[HSE06 hybrid DFT] NaCuTe (#129): calculated smallest direct gap = 1.64 eV, mass per unit volume = 5.17 g/cm^3, decomposition energy ΔE_d (compound minus competing phases) = 8 meV atom⁻¹
[r2SCAN meta-GGA] Zn2ScSbO6 (#146): calculated smallest direct gap = 3.35 eV
[HSE06 hybrid DFT] K2FeC4O4 (Fddd): calculated smallest direct gap = 4.69 eV
[HSE06 hybrid DFT] PbTm2Se4 (#122) (remark: 4f levels left out): calculated smallest direct gap = 2.60 eV, calculated band gap with SOC = 2.05 eV
[HSE06 hybrid DFT] Na2HfTe3 (C2/m): calculated smallest direct gap = 1.76 eV, calculated band gap with SOC = 1.24 eV
[HSE06+D3] CdAs2 (cadmium diarsenide) (#98): calculated smallest direct gap = 1.52 eV, calculated band gap with SOC = 0.93 eV, mass per unit volume = 6.08 g/cm^3, decomposition energy ΔE_d (compound minus competing phases) = -7 meV atom⁻¹; vs measured: band gap = 1.0 eV (298 K), density = 5.86 g/cm³ (293 K)
[HSE06 hybrid DFT] CsHg4Ga5Se12 (#1): calculated smallest direct gap = 1.76 eV, calculated band gap with SOC = 1.68 eV
[HSE06 hybrid DFT] Bi2Si2O7 (#12): calculated smallest direct gap = 3.56 eV, calculated band gap with SOC = 3.01 eV, mass per unit volume = 6.35 g/cm^3, decomposition energy ΔE_d (compound minus competing phases) = 60 meV atom⁻¹
[HSE06 hybrid DFT] BaLaCuTe3 (#62): calculated smallest direct gap = 1.39 eV, calculated band gap with SOC = 1.14 eV
[r2SCAN meta-GGA] α-quartz SiO2 (P3121), no spin: calculated smallest direct gap = 6.88 eV; vs measured: SiO2 (P42/mnm): optical gap = 8.75 eV (single crystal, 290 K, optical absorption threshold)
[HSE06 hybrid DFT] ZnInSbSe (R3m): calculated smallest direct gap = 0.19 eV, calculated band gap with SOC = 0.00 eV
[HSE06 hybrid DFT] SrZrTeO6 (#149): calculated smallest direct gap = 4.66 eV